formula & symmetry & system & method & remark & result & measured \\
\hline
Ru4Ge3Si & R3 & -2% biaxial strain in the (11-20) plane & GGA-PBE & doubtful: the gap is so narrow that the bands may be crossed or inverted & computed smallest direct gap 0.184 eV & - \\
L10 CoPt & - & - & GGA-PBEsol & - & volume 13 Å³ per atom & volume = 13.34 Å³/atom (diffraction) \\
wurtzite GaAs & P63mc & - & GGA-PBE & without LO-TO splitting & highest zone-center phonon frequency 254 cm⁻¹ & GaAs (P63mc): highest zone-centre phonon = 267 cm⁻¹ (nanostructure, Raman scattering at room temperature) \\
Cu1 I4 In1 & P2/m, #10 & at 1.5 gigapascals & r²SCAN+D3(BJ) & - & volume 31 Å³ per atom & - \\
Ni1 Pd1 Sn2 & P-3m1, #164 & - & SevenNet-0 (machine-learned potential) & - & bulk modulus 107 GPa & - \\
Ge1 O8 Si2 Sn1 & Pm, #6 & at 5 gigapascals & GGA-PBE & - & computed band gap 2.3 eV & - \\
Hf2 O8 Si1 Sn1 & I-4m2, #119 & - & PBE0@PBE & - & computed smallest direct gap 6.137 eV & - \\
Co6 Ge3 Si3 Zr1 & P-6m2, #187 & - & PET-OMat-S (machine-learned potential) & - & volume 13 Å³ per atom & - \\